trigonal Mg6Te5Se (P31m); DFT-PBEsol; orientationally averaged effective hole mass (harmonic average) 0.458 m0; VRH shear modulus G 11.61 GPa; Hill-averaged Young's modulus 31.61 GPa; maximum zone-centre phonon frequency ω_max of the modelled cell 279.1 1/cm; enthalpy of mixing ΔH_mix from the P63mc end members MgTe and MgSe 5.036 meV atom⁻¹; ν (Hill average) 0.362
orthorhombic hafnium germanate (HfGeO4) (Cmmm), (100) surface plane, 9.8 Å film; HSE06@PBE; calculated band gap E_g 2.19 eV
orthorhombic HfTa2NbC4 (Cmmm), substitutional Zr on the Ta site, 12.5% Zr; DFT-PBE; length of lattice vector a 6.411 Å; cell parameter along the b axis 9.061 Å; c-axis length 3.199 Å; mean distance between the dopant and its 6 nearest neighbours 2.310 Å; atomic volume change ΔΩ/Ω_0 0.920 %
trigonal Hf5NbC6 (P-3m1), neutral C vacancy defect (site 1 of 3), 48-atom cell, from the pure elements; r2SCAN+rVV10; E_form 2.00 eV
hexagonal boron nitride (BN) (P-6m2), substitutional C on the N site (site 2 of 2), 12.5% C; DFT (r2SCAN); calculated widest band gap in the vicinity of the Fermi level 2.619 eV; calculated ε(lowest unoccupied) − ε(highest occupied) 0.775 eV; vs lab value: undoped BN (P-6m2): optical gap = 6.04 eV (deep-UV cryogenic micro-photoluminescence of the exciton)
monoclinic Mg2Cd2Zn2S5O (Cm); PBE+D3(BJ); electron effective mass m* 0.20 m0
monoclinic Ge7Si (C2/m), neutral Si antisite on the Ge site (site 5 of 5), 32-atom cell, Ge-rich; PET-MAD-S 1.6 (machine-learned potential); E_form -0.01 eV
cubic palladium diselenide (PdSe2) (Pa-3); DFT-PBEsol; density of states N(E) averaged over approximately E_F ± 0.4 eV 0.565 states/eV per atom
La2Zn6SnGe2 (Amm2); PET-OMat-S (machine-learned potential); cell volume per atom 20.6 A^3/atom
B27-titanium monoboride; DFT-PBE; length of lattice vector a 6.115 Å; cell parameter along the b axis 3.053 Å; c-axis length 4.567 Å; ρ_calc 4.572 g/cm³; nearest-neighbor distance averaged over all atoms 2.083 Å; closest atom–atom distance 1.811 Å; vs lab value: a = 6.12, b = 3.06, c = 4.56 Å (diffraction, on the paper's own axes), density = 4.5 g/cm³
orthorhombic La2Au3Sb (Pmm2), neutral Au vacancy defect (next to 1 Au and 2 Sb), under +1% of biaxial strain in the (001) plane (on the ordered crystal's own axes), 24-atom cell, from the pure elements; WC (remark: doubtful: it includes the strain energy of another functional's geometry); E_form 1.32 eV
orthorhombic tantalum(V) oxide (Ta2O5) (Pbam); DFT (r2SCAN); electron effective mass m* 0.74 m0
TaNb3Ru4 (Cmmm), (010) surface, 12.0 Å film; RPBE (remark: doubtful: it includes the strain energy of another functional's geometry); surface energy σ 2.81 J m-2
orthorhombic InCr3O4Cl4 (Pmm2), two-dimensional (2D) nanosheet, 1 layer; rVV10; cleavage energy 0.29 J m-2
orthorhombic disodium selenate (Na2SeO4) (Fddd); DFT-PBEsol; length of lattice vector a 6.113 Å; cell parameter along the b axis 10.16 Å; c-axis length 12.61 Å; vs lab value: a = 6.099, b = 10.163, c = 12.59 Å (diffraction, on the paper's own axes)
rhombohedral TaNbMo2O11 (R3m), two-dimensional (2D) nanosheet, 2 layers; DFT (LDA) (remark: doubtful); ionization energy 8.71 eV
monoclinic Hf6Co3NiSi6 (Cm); SevenNet-l3i5 (machine-learned potential); compression modulus 178 GPa
tetragonal FeNi3ZnAl3 (110) (P4mm), 8.3 Å film; SevenNet-0 (machine-learned potential); surface energy σ 1.42 J m-2
baddeleyite-type hafnium dioxide; DFT-PBE; formation energy -3.55 eV per atom; vs lab value: formation enthalpy = -1144.7 kJ/mol (monoclinic, 298 K)
Cu2HgSiSe4 (I-4), Ga substituting for Si, 1 in 4; DFT-PBE; substitution energy E_sub -0.45 eV
MnFeGaAs (P21), (001) surface, 4.7 Å film; SevenNet-0 (machine-learned potential); surface energy σ 0.76 J m-2
CdZnS2 (P3m1); DFT-PBE; length of lattice vector a 4.008 Å; c-axis length 6.631 Å; ρ_calc 4.355 g/cm³; nearest-neighbor distance averaged over all atoms 2.412 Å; closest atom–atom distance 2.351 Å
thortveitite-type magnesium diarsenate (110) (C2/m), 5.2 Å film; hybrid DFT (HSE06) (remark: doubtful: the cells may differ in a second way, such as a distortion that only some of them made, so their differences needn't come from the stated change); calculated direct gap E_g,dir 4.942 eV
orthorhombic Mn2FeSn (100) (Ama2), 8.6 Å film; DFT-PBE; magnetization M 2.17 μ_B/atom